{"compound": "ZrPt", "space_group": "Cmcm", "method": "PET-OMat (a learned potential that was trained on PBE), at its own relaxed structure and not DFT's", "E_form [eV atom⁻¹]": -1.1, "experiment": "formation enthalpy = -190 kJ/mol"}
{"compound": "YAP (yttrium monoaluminate)", "method": "r²SCAN+D3", "average volume per atom [Å³ per atom]": 10, "experiment": "YAlO3 (P63/mmc): volume = 12.34 Å³/atom (diffraction)"}
{"compound": "rock salt lanthanum monophosphide", "space_group": "#225", "method": "PBE0", "calculated direct band gap [eV]": 1.07}
{"compound": "BGO (bismuth orthogermanate)", "method": "SCAN", "average volume per atom [Å³ per atom]": 15, "experiment": "volume = 15.34 Å³/atom (diffraction)"}
{"compound": "orthorhombic Ruddlesden–Popper La-4310", "space_group": "#64", "method": "r2SCAN", "unit-cell edge length a [Å]": 5.407, "unit-cell edge length b [Å]": 27.871, "lattice parameter c [Å]": 5.498, "experiment": "a = 5.413, b = 27.96, c = 5.462 Å (diffraction, on the paper's own axes)"}
{"compound": "thulium orthoferrite (TmFeO3)", "space_group": "#62", "method": "r²SCAN, with HSE06's ε∞", "total (electronic + ionic) dielectric constant": 28}
{"compound": "trithorium tetranitride (Th3N4)", "space_group": "#166", "method": "vdW-DF3-opt2", "E_form [eV atom⁻¹]": -1.8, "experiment": "formation enthalpy = -310 kcal/mol (298 K)"}
{"compound": "zinc cobaltite (ZnCo2O4)", "space_group": "#227", "method": "PBE+U", "remark": "the highest polar mode's", "frequency of the q = 0 transverse optical mode [1/cm]": 640}